trigonal Ga₂InScO₆ (P3̄m1) (biaxially strained by -2% in the (101̄0) plane) was studied in PBEsol (remark: without LO-TO splitting), where its top optical phonon equals 698 cm⁻¹.
Within MACE-MPA-0 (machine-learned potential), tetragonal Co₄Fe₄CN (P4/mmm) (remark: without LO-TO splitting) is found to have a top optical phonon of 593 cm⁻¹.
Within PET-OMat-S (machine-learned potential), NaCl-type CdSe (+1.2% [111] uniaxial strain) (remark: without LO-TO splitting) is found to have a top optical phonon of 78 cm⁻¹. When unstrained CdSe (wurtzite, P63mc) is measured, the zone-centre TO phonon is 169.1 cm⁻¹ (A1, Raman).
rhombohedral Ni₃Se₂ (R32) (biaxially strained by -0.5% in the (0001) plane) was studied in LDA (remark: without LO-TO splitting), where its top optical phonon equals 298 cm⁻¹.
Within PBE, a 2D sheet of Sb₂SeTe₂ (-0.5% in-plane biaxial strain) (remark: without LO-TO splitting) is found to have a top optical phonon of 180 cm⁻¹.
Within PET-MAD-S 1.6 (machine-learned potential), hexagonal Ga₂InAg₃C₃ (P6̄2m) (remark: without LO-TO splitting) is found to have a top optical phonon of 697 cm⁻¹.
tetragonal BiInCa₄ (P4mm) was studied in PBE (remark: without LO-TO splitting), where its top optical phonon equals 207 cm⁻¹.
orthorhombic HfGeO₄ (Cmmm) (in the unit cell of HfSnO₄) was studied in PBE (remark: without LO-TO splitting), where its top optical phonon equals 649 cm⁻¹.
orthorhombic VWN₂ (Pmm2) was studied in PET-OMAD-S (machine-learned potential) (remark: without LO-TO splitting), where its top optical phonon equals 611 cm⁻¹.
Within SevenNet-0 (machine-learned potential), tetragonal V₂Ni₂N (P4/mmm) (remark: without LO-TO splitting) is found to have a top optical phonon of 705 cm⁻¹.
orthorhombic ordered Zr₀.₂₅Ti₀.₇₅Si (Cmc2₁) was studied in PET-OMat-S (machine-learned potential) (remark: without LO-TO splitting), where its top optical phonon equals 455 cm⁻¹.
hexagonal LiNaSO₄ (P6₃) was studied in MACE-MPA-0 (machine-learned potential) (remark: without LO-TO splitting), where its top optical phonon equals 1151 cm⁻¹.
Within rigid-ion Morse (force field), rhombohedral Al₂O₃ (R3m) (remark: without LO-TO splitting) is found to have a top optical phonon of 883 cm⁻¹. In the lab, Al2O3 (corundum, R-3c) shows a highest zone-centre phonon of 751 cm⁻¹ (ceramic, Raman backscattering).
trigonal Ga₃PAs₂ (P3m1) was studied in LDA (remark: without LO-TO splitting), where its top optical phonon equals 364 cm⁻¹.
GeSi3O8 (C2) was studied in SevenNet-l3i5 (machine-learned potential) (remark: without LO-TO splitting), where its top optical phonon equals 1153 cm⁻¹.
W2Co3Ag (R-3m) was studied in EAM (force field) (remark: without LO-TO splitting), where its top optical phonon equals 403 cm⁻¹.
wurtzite GaN (+2.4% [11̄00] uniaxial strain) was studied in r2SCAN (remark: without LO-TO splitting), where its top optical phonon equals 688 cm⁻¹. Experiment gives unstrained GaN (P63mc) a highest zone-centre phonon of 692 cm⁻¹ (300 K, inelastic x-ray scattering).
Within MACE-MPA-0 (machine-learned potential), monoclinic AlInCu₂O₄ (P2/m) (remark: without LO-TO splitting) is found to have a top optical phonon of 655 cm⁻¹.
tetragonal VTiHfN₃ (I4mm) was studied in PET-OMat-S (machine-learned potential) (remark: without LO-TO splitting), where its top optical phonon equals 628 cm⁻¹.
monoclinic WZr₄HfN₆ (Pm) was studied in MACE-MPA-0 (machine-learned potential) (remark: without LO-TO splitting), where its top optical phonon equals 511 cm⁻¹.
AuCuAl2 (P-3m1) was studied in PET-OMAD-S (machine-learned potential) (remark: without LO-TO splitting), where its top optical phonon equals 268 cm⁻¹.
Within CHGNet 0.3.0 (machine-learned potential), tetragonal GaCuS₂ (P4/mmm) (+2% [001] uniaxial strain) (remark: without LO-TO splitting) is found to have a top optical phonon of 144 cm⁻¹. In experiments on unstrained GaCuS2 (chalcopyrite, I-42d), the highest zone-centre phonon is 372 cm⁻¹ (Raman spectroscopy).
hexagonal ordered PdSe₀.₅Te₀.₅ (P6̄m2) (biaxially strained by +2% in the (0001) plane) was studied in PBE (remark: without LO-TO splitting), where its top optical phonon equals 186 cm⁻¹.
Within PBE+D3(BJ), rhombohedral WSTe (R3m) (at 4 GPa) (remark: without LO-TO splitting) is found to have a top optical phonon of 402 cm⁻¹.